DFT results

Within DFT (PBE), Mn3ZnN in Pm-3m (remark: not the ground state) is found to have a density of states within about 0.2 eV of the Fermi energy of 0.830 states/eV per atom, a spin polarisation near the Fermi level of -21.75 % and a maximum spin magnetic moment on a single atom of 1.422 Bohr magnetons. Experimentally, Mn3ZnN (Pm-3m) has an ordered moment of 1 μB (cubic, for Mn, 4.2 K, Mn II site).

Within GFN1-xTB (tight binding), platinum disulfide in P-3m1 is found to have an atomic volume of 16.2 A^3/atom. In the lab, PtS2 (P-3m1) shows a volume of 18.26 Å³/atom (diffraction).

Mg2CdZnO4 in P3m1 (+1.2% biaxial strain in the (11-20) plane) was studied in HSE06@PBE, where its calculated Eg equals 2.08 eV.

Within DFT (PBE), Li2 Nb1 Ni3 O8 in P6_3mc is found to have an atomic volume of 10.0 A^3/atom.

Within PET-OMAD-S (machine-learned potential), rhombohedral perovskite lanthanum aluminate (at 2 GPa) is found to have an atomic volume of 10.9 A^3/atom. In experiments on LaAlO3 (R-3c) at ambient pressure, the volume is 10.85 Å³/atom (diffraction).

Hf1 O6 Sr2 Ti1 in Amm2 (-0.75% biaxial strain in the (001) plane) was studied in DFT (r2SCAN), where its a-axis length equals 7.900 Å, its length of lattice vector b equals 5.669 Å, its cell parameter along the c axis equals 5.773 Å, its crystal density equals 6.391 g cm⁻³, its average distance from each atom to its closest neighbor equals 2.085 Å and its shortest O nearest-neighbour distance equals 1.871 Å.

Within AM05, Fe2 Ni3 Pt2 in I4/mmm is found to have a net spin moment of 0.86 μB/atom.

Al1 As1 Ga1 Sb1 in R3m was studied in PBE+D4, where its ΔHf equals -0.18 eV/atom.

C4 Ge4 Hf3 Si5 in Pm was studied in PET-OMAD-S (machine-learned potential), where its Hill-averaged shear modulus GH equals 48.75 GPa and its isotropic Young's modulus in the Voigt–Reuss–Hill (VRH) scheme equals 128.8 GPa.

Ge2 Hf1 O8 Zr1 in I-4m2 was studied in PBE0@PBE, where its calculated min. direct gap equals 6.601 eV.

CuAu-ordered InGaP2 in P-4m2 was studied in DFT (PBE) (remark: without LO-TO splitting), where its highest-frequency Γ mode without LO–TO splitting equals 326 cm-1. As measured, InGaP2 (alloy, F-43m) has a highest zone-centre phonon of 372 cm⁻¹ (infrared transmission).

A two-dimensional crystal of germanium selenide was studied in HSE06@PBE, where its calculated min. direct gap equals 1.248 eV.

Within GW (G0W0@PBE), cubic perovskite lead metastannate in Pm-3m is found to have a calculated Eg of 2.57 eV. In experiments on PbSnO3 (Fd-3m), the band gap is 2.8 eV (powder, UV-vis diffuse reflectance).

In1 O9 Tl1 V4 in C2/m was studied in PBE+U, where its net spin moment equals 0.27 μB/atom.

Within DFT (PBEsol), Zn2AgBiO4 in Pmc21 (+1.5% biaxial strain in the (001) plane) is found to have a density of states within about 0.4 eV of the Fermi energy of 0.316 states/eV per atom, an E(ε) − E(0) of 3.013 meV/atom and an avg. in-plane stress (+ = tension) of 2.534 GPa.

BST50 in I4mm was studied in DFT (r2SCAN), where its calculated min. direct gap equals 2.246 eV. Measurements on BaSrTi2O6 (alloy, Pm-3m) find a smallest direct gap of 3.96 eV (film, optical transmittance).

Within DFT (LDA), a two-dimensional crystal of Se1 Ta1 Te1 (remark: doubtful: it includes the strain energy of another functional's geometry) is found to have a ΔHf of -0.50 eV/atom.

Within rev-vdW-DF2+U, F4 K1 Na1 Ni1 in I4mm is found to have a net spin moment of 0.29 μB/atom.

Within PET-OMat-S+D3(BJ) (machine-learned potential), Pb1 Te2 Zn1 in P-6m2 (at 1 GPa) is found to have an atomic volume of 34.1 A^3/atom.

Within HSE06@PBE, Al1 Ga1 N2 in P3m1 (-2% biaxial strain in the (0001) plane) is found to have a calculated Eg of 4.30 eV.

Pb3CdTe4 in R-3m was studied in GFN1-xTB (tight binding), where its bulk modulus B equals 77 GPa.

Within PET-OMat-S (machine-learned potential), Au1 Cu1 Pd1 Sn1 in Pmm2 (remark: without LO-TO splitting) is found to have a highest-frequency Γ mode without LO–TO splitting of 176 cm-1.

F9 Mg3 Mn1 Rb1 in P-6c2 was studied in PBE+U, where its a-axis length equals 7.343 Å and its cell parameter along the c axis equals 11.40 Å.

diplatinum silicide in I4/mmm (-0.5% biaxial strain in the (001) plane) was studied in DFT (PBE) (remark: without LO-TO splitting), where its highest-frequency Γ mode without LO–TO splitting equals 335 cm-1.

Within DFT (PBE), Mo1 Nb1 in Cmmm is found to have a crystal density of 9.333 g cm⁻³, an average distance from each atom to its closest neighbor of 2.780 Å, an a-axis length of 3.229 Å, a length of lattice vector b of 4.599 Å, a cell parameter along the c axis of 4.525 Å and a mean Nb-site bond distance (CN = 14) of 2.980 Å.

Fe1 Ni1 in Fd-3m was studied in SevenNet-0 (machine-learned potential), where its ΔHf equals -0.02 eV/atom.

Ti2CO2 in I-4m2 (at 9 GPa) was studied in GLLB-SC, where its calculated Eg equals 1.63 eV.

Br1 Li4 N1 in P-43m was studied in DFT (PBEsol), where its electron effective mass m* equals 0.28 m₀.

Co1 Pd1 Pt1 in I4mm was studied in EAM (force field), where its atomic volume equals 13.6 A^3/atom.

VPt3Se8 in P2/m was studied in DFT (LDA), where its density of states within about 0.4 eV of the Fermi energy equals 0.427 states/eV per atom, its spin polarisation near the Fermi level equals 47.82 % and its maximum spin magnetic moment on a single atom equals 1.344 Bohr magnetons.

Within GFN1-xTB (tight binding), Co3 Ru1 Si8 in Pmmm is found to have a Hill-averaged shear modulus GH of 36.77 GPa and an isotropic Young's modulus in the Voigt–Reuss–Hill (VRH) scheme of 102.5 GPa.

Within DFT (PBEsol), GeSnO4 in P-6m2 is found to have a calculated Eg of 2.00 eV.